Q: What does PBEsol give for tetranickel nitride [Pm-3m] (-1.6% (001) biaxial strain)?
A: The volume per atom is 9.7 A^3/atom.

Q: What does HSE06 give for ZrNbWPd [Immm]?
A: The computed E_gap is 0.00 eV.

Task: estimate the PET-OMAD-S (machine-learned potential) result for PtBaTe [P63/mmc].
Answer: heat of formation -1.07 eV atom⁻¹

Task: estimate the revM06 result for Al3GaN2P2 [Pm] (uniaxially strained by +3% along [001]).
Answer: computed direct band gap 3.002 eV

Task: estimate the PBEsol result for Sn2KCsO3 [C2].
Answer: volume per atom 23.3 A^3/atom

Task: estimate the PET-OMat-S (machine-learned potential) result for In2Al2N3As [Cmm2] (remark: without LO-TO splitting).
Answer: ω_max(Γ) 593 cm⁻¹

Q: What does rev-vdW-DF2 give for NiFeMn2 [Pmm2] (under 4 GPa)?
A: The volume per atom is 10.2 A^3/atom.

Q: What does r2SCAN give for InGa5NPBi4 [Pmm2] (remark: without LO-TO splitting)?
A: The ω_max(Γ) is 571 cm⁻¹.

Task: estimate the r2SCAN result for KRb2CsS2 [P-4m2] (uniaxially strained by +2.4% along [100]).
Answer: low-frequency dielectric constant 6.3

Task: estimate the PBEsol result for potassium niobate [Amm2] (+2.4% biaxial strain in (001), no Poisson relaxation) (remark: without LO-TO splitting).
Answer: ω_max(Γ) 570 cm⁻¹
Experimentally, unstrained KNbO3 (orthorhombic perovskite, Amm2) has a highest zone-centre phonon of 602 cm⁻¹ (ceramic, 300 K, Raman scattering).

Q: What does LDA give for NbTa2 [I4/mmm]?
A: The wavenumber of the lowest-lying optical phonon at the Brillouin zone centre (negative if imaginary) is 139.9 cm⁻¹.

Task: estimate the r2SCAN result for Pt6CoFe2Hf3 [C2/m].
Answer: ρ 16.94 g/cm³, average nearest-neighbor distance ⟨dNN⟩ 2.769 Å, lattice parameter a 9.663 Å, b-axis length 5.576 Å, unit-cell edge length c 6.829 Å and angle between the a and c axes of the conventional cell 90.12 degrees

Q: What does MACE-MPA-0 (machine-learned potential) give for CdCs3H5 [I4/mcm]?
A: The heat of formation is -0.24 eV atom⁻¹.

Task: estimate the HSE06 result for ThNa2As2 [P-3m1] (+2.4% biaxial strain in (11-20), no Poisson relaxation).
Answer: computed direct band gap 2.074 eV, total energy per atom referenced to zero strain 9.233 meV atom⁻¹ and average in-plane normal stress (+ tensile, − compressive) 2.187 GPa

Task: estimate the r2SCAN result for Li2YAlSe2S2 [C2].
Answer: wavenumber of the lowest-lying optical phonon at the Brillouin zone centre (negative if imaginary) 78.56 cm⁻¹

Task: estimate the HSE06 result for CdZnS2 [P3m1] (+1% biaxial strain in the (0001) plane).
Answer: computed direct band gap 2.330 eV

Q: What does HSE06 give for Co3Fe2Ge [P-3m1] (remark: without LO-TO splitting)?
A: The ω_max(Γ) is 267 cm⁻¹.

Q: What does PBEsol give for BeCd3Se2Te2 [Fmm2]?
A: The volume per atom is 27.6 A^3/atom.

Task: estimate the PBEsol result for iron [Fm-3m] (under 7.5 GPa) (remark: doubtful).
Answer: volume per atom 9.6 A^3/atom
Experimentally, Fe (Fm-3m) at ambient pressure has a volume of 11.58 Å³/atom (diffraction).

Task: estimate the PBEsol result for ZrTiO2 [P321].
Answer: volume per atom 11.4 A^3/atom

Task: estimate the PET-OMat-S (machine-learned potential) result for Al2PtCo2La [Cccm].
Answer: isotropic shear modulus μ (Hill approximation) 66.87 GPa, polycrystalline Young's modulus (Hill) 170.5 GPa, frequency of the highest optical mode at Γ in the computed cell 393.5 cm⁻¹, Poisson's ratio νH in the Hill approximation 0.275, polycrystalline longitudinal sound velocity 5.048 km s⁻¹ and S-wave velocity of the polycrystalline material 2.813 km s⁻¹

Q: What does HISS+SOC give for sodium hydrosulfide [P21/m]?
A: The computed direct band gap is 4.984 eV.

Q: What does LDA give for HfRh2Al [Fm-3m]?
A: The heat of formation is -1.01 eV atom⁻¹.

Q: What does PET-OMat-S (machine-learned potential) give for D03 trimanganese silicide?
A: The wavenumber of the lowest-lying optical phonon at the Brillouin zone centre (negative if imaginary) is 224.0 cm⁻¹.

Q: What does r2SCAN give for YCuS2 [P2/m]?
A: The volume per atom is 20.4 A^3/atom.
As measured, YCuS2 (Pnma) has a volume of 21.06 Å³/atom (diffraction).

Task: estimate the BEEF-vdW result for tellurium [P41].
Answer: wavenumber of the lowest-lying optical phonon at the Brillouin zone centre (negative if imaginary) 35.31 cm⁻¹

Task: estimate the MACE-MPA-0 (machine-learned potential) result for NiPtY2 [P4/mmm].
Answer: bulk modulus B 89 GPa

Task: estimate the PBEsol+D3 result for P3O4Br [P4/mmm].
Answer: volume per atom 12.0 A^3/atom

Task: estimate the PET-MAD-S 1.6 (machine-learned potential) result for Y3PdCu2 [P4/mmm].
Answer: isotropic shear modulus μ (Hill approximation) 32.23 GPa, polycrystalline Young's modulus (Hill) 84.53 GPa, C11 121.9 GPa, C12 50.70 GPa, C13 51.66 GPa and C33 120.2 GPa

Task: estimate the r2SCAN result for YLa2O3 [P-3m1].
Answer: lattice parameter a 3.515 Å, unit-cell edge length c 8.957 Å, ρ 7.186 g/cm³ and average nearest-neighbor distance ⟨dNN⟩ 2.441 Å

Task: estimate the r²SCAN+rVV10 result for Mo2WSTe3Se2 [Cm] (+3% biaxial strain in (001), no Poisson relaxation) (remark: without LO-TO splitting).
Answer: ω_max(Γ) 362 cm⁻¹

Task: estimate the r2SCAN result for wolframite-type scandium tantalate [P2/c] (uniaxially strained by -1% along [100]).
Answer: computed E_gap 4.67 eV